First-principles data

According to r2SCAN, ScAgCd2 in Fm-3m has an average volume per atom of 19.7 Å³/atom.
According to PBEsol, GaNbO4 in Pnc2 has an average volume per atom of 10.6 Å³/atom. Experiment gives GaNbO4 (C2) a volume of 12.59 Å³/atom (diffraction).
According to PBEsol, rock salt MgS has an average volume per atom of 17.4 Å³/atom. When it is measured, the volume is 17.61 Å³/atom (diffraction).
At the HSE06 level, RuCo3Al4 in P4/mmm shows an average volume per atom of 11.7 Å³/atom.
At the HSE06 level, ordered Cd0.25Mg0.75S in R3m (at 0.5 GPa) shows an average volume per atom of 23.2 Å³/atom.
According to r2SCAN, Zn2SnSiN4 in Pm has an average volume per atom of 12.1 Å³/atom.
According to HSE06, InAl5AsSb5 in P3m1 (at 1.5 GPa) has an average volume per atom of 28.4 Å³/atom.
According to r2SCAN, BeCd3SeTe3 in Amm2 has an average volume per atom of 30.2 Å³/atom.
At the EAM (force field) level, Cu8Al in I4/mmm shows an average volume per atom of 12.3 Å³/atom.
At the r2SCAN level, BaCd2Ge2 in I4/mmm shows an average volume per atom of 25.2 Å³/atom. In the lab, it shows a volume of 25.03 Å³/atom (298 K, diffraction).
At the OFR2 level, NiAs-type AlP shows an average volume per atom of 16.0 Å³/atom.
According to vdW-DF3-opt1, GaAl3Sb3As in Pmm2 has an average volume per atom of 27.5 Å³/atom.